With LDA, we obtain for the neutral point defect $\mathrm{V_{S}}$ in cubic palladium phosphide sulfide (P2$_{1}$3) (24 atoms per supercell) a near-Fermi-level density of states (DOS, window half-width ≈ 0.4 eV) of 0.442 states/eV per atom.

With HSE06, we obtain for the point defect $\mathrm{Sb_{Sn}}$ (5-fold site) in orthorhombic La-Ni-Au-Sn compound LaNiAuSn$_{2}$ (Cmme) (1-in-12 replacement) a near-Fermi-level density of states (DOS, window half-width ≈ 0.4 eV) of 0.311 states/eV per atom.

With BEEF-vdW, we obtain for the point defect $\mathrm{Sb_{Ge}}$ (6-fold site) in rhombohedral aluminum germanide (Al$_{6}$Ge$_{5}$) (R$\bar{3}$c) (1-in-30 replacement) a calculated widest gap in the density of states around E$_{F}$ of 0.461 eV and a calculated energy of the lowest unoccupied state relative to the highest occupied state of 0.000 eV.

Calculations on the (110) surface of RuNi4 (I4/m) (4.0 Å film) with PET-OMat-S (machine-learned potential) yield a surface energy γ of 2.4 J/m^2.

Calculations on the orthorhombic SnGeTe$_{3}$ (010) surface (Ima2) (18.9-Å-thick slab) with MACE-MPA-0 (machine-learned potential) yield a surface energy γ of 0.1 J/m^2.

With r2SCAN, we obtain for the rhombohedral Co-Ag-Al compound CoAg$_{3}$Al$_{3}$ (11$\bar{2}$0) surface (R3m) (7.1-Å-thick slab) a surface energy γ of 1.1 J/m^2.

With HSE06, we obtain for the (001) surface of V2MoGe6 (C222) (6.6 Å film) a magnetization M of 0.4 μB per atom.

Calculations on the neutral point defect $\mathrm{Ru_{Al}}$ (next to 10 Al and 1 Ru) in orthorhombic Ru-Ni-Al compound RuNiAl$_{12}$ (Amm2) (42 atoms per supercell) with v2-sregTM yield a near-Fermi-level density of states (DOS, window half-width ≈ 0.4 eV) of 0.369 states/eV per atom.

Calculations on the cubic Ti-V-Mo compound TiV$_{2}$Mo (110) surface (Fm$\bar{3}$m) (6.5-Å-thick slab) with HSEsol (remark: doubtful: it includes the strain energy of another functional's geometry) yield a surface energy γ of 2.7 J/m^2.

Calculations on tetragonal Sr$_{3}$BeN$_{2}$O (P4/mmm) with HISS yield an effective mass of electrons of 0.34 mₑ.

With r2SCAN, we obtain for RbIrPoO6 (P312) (remark: doubtful) a hole effective mass (harmonic mean over directions) of 0.867 mₑ.

With HSE06, we obtain for Fe substituting for Co in NbIr2Co (P4/mmm) (1 in 8) (remark: doubtful: it includes the strain energy of another functional's geometry) a substitution energy of 0.8 eV.

With rMS-RPBEl, we obtain for trigonal SnSi$_{3}$C$_{2}$Ge$_{2}$ (P3m1) a near-Fermi-level density of states (DOS, window half-width ≈ 0.4 eV) of 0.105 states/eV per atom.

With PBEsol, we obtain for the neutral point defect $\mathrm{H_{i}}$ in tetragonal calcium platinum aluminum germanide (Ca$_{2}$Pt$_{3}$AlGe$_{4}$) (P$\bar{4}$m2) (30 atoms per supercell, pure elements as reference) a formation energy E$_{f}$ of 0.2 eV.

Calculations on the neutral point defect $\mathrm{V_{Zr}}$ in monoclinic zirconium molybdenum silicide (Zr$_{2}$Mo$_{3}$Si$_{4}$) (P2$_{1}$/c) (36 atoms per supercell, pure elements as reference) with HSE06 (remark: doubtful: it includes the strain energy of another functional's geometry) yield a formation energy E$_{f}$ of 3.1 eV.

With PET-OMat-S (machine-learned potential), we obtain for tetragonal Hf$_{2}$Fe$_{2}$IrRhAl$_{2}$ (P$\bar{4}$m2) a cell volume per atom of 15 Å³ per atom.

Measurements on undoped ZnSe0.5Te0.5 (alloy, F-43m) find a band gap of 2.3 eV. With HSE06, we obtain for the point defect $\mathrm{Cl_{Te}}$ (site 3 of 4) in trigonal ordered ZnSe$_{0.5}$Te$_{0.5}$ (P3m1) (1-in-12 replacement) a calculated widest gap in the density of states around E$_{F}$ of 1.502 eV and a calculated energy of the lowest unoccupied state relative to the highest occupied state of 0.000 eV.

With r2SCAN, we obtain for tetragonal ordered Hf$_{3}$In$_{0.5}$Al$_{0.5}$ (P4/mmm) a near-Fermi-level density of states (DOS, window half-width ≈ 0.4 eV) of 0.791 states/eV per atom.

Calculations on the point defect $\mathrm{Rb_{Ba}}$ (site 2 of 2) in nine-layer rhombohedral barium ruthenium trioxide (1-in-6 replacement) with r2SCAN yield an a of 5.768 angstrom, a unit cell dimension c of 21.48 angstrom, a mean dopant–neighbour distance over the 12 closest atoms of 2.956 angstrom and a relative change in mean atomic volume of 0.224 %.

With PBEsol, we obtain for the neutral point defect $\mathrm{V_{Ir}}$ in hexagonal Ru-Ir-Co compound RuIr$_{3}$Co$_{3}$ (P6$_{3}$/m) (28 atoms per supercell, pure elements as reference) a formation energy E$_{f}$ of 2.0 eV.

Calculations on the neutral point defect $\mathrm{V_{Rh}}$ in orthorhombic lanthanum rhodium germanide (La$_{2}$RhGe) (Amm2) (24 atoms per supercell) with r2SCAN yield a near-Fermi-level density of states (DOS, window half-width ≈ 0.4 eV) of 0.706 states/eV per atom.

With MACE-MPA-0 (machine-learned potential), we obtain for In5As2Sb3 (C2/m) a cell volume per atom of 27 Å³ per atom.

With r2SCAN, we obtain for the point defect $\mathrm{Li_{Ga}}$ in rhombohedral Sr-Rh-Ga compound Sr$_{2}$RhGa (R3m) (1-in-7 replacement) a substitution energy of 1.3 eV.

In the lab, AgCNS (C2/c) shows a band gap of 3.4 eV (powder, nanostructure, diffuse reflectance). With HISS, we obtain for a vanadium-on-silver substitution in orthorhombic AgCNS (1-in-8 replacement) (remark: doubtful) a calculated widest gap in the density of states around E$_{F}$ of 1.876 eV.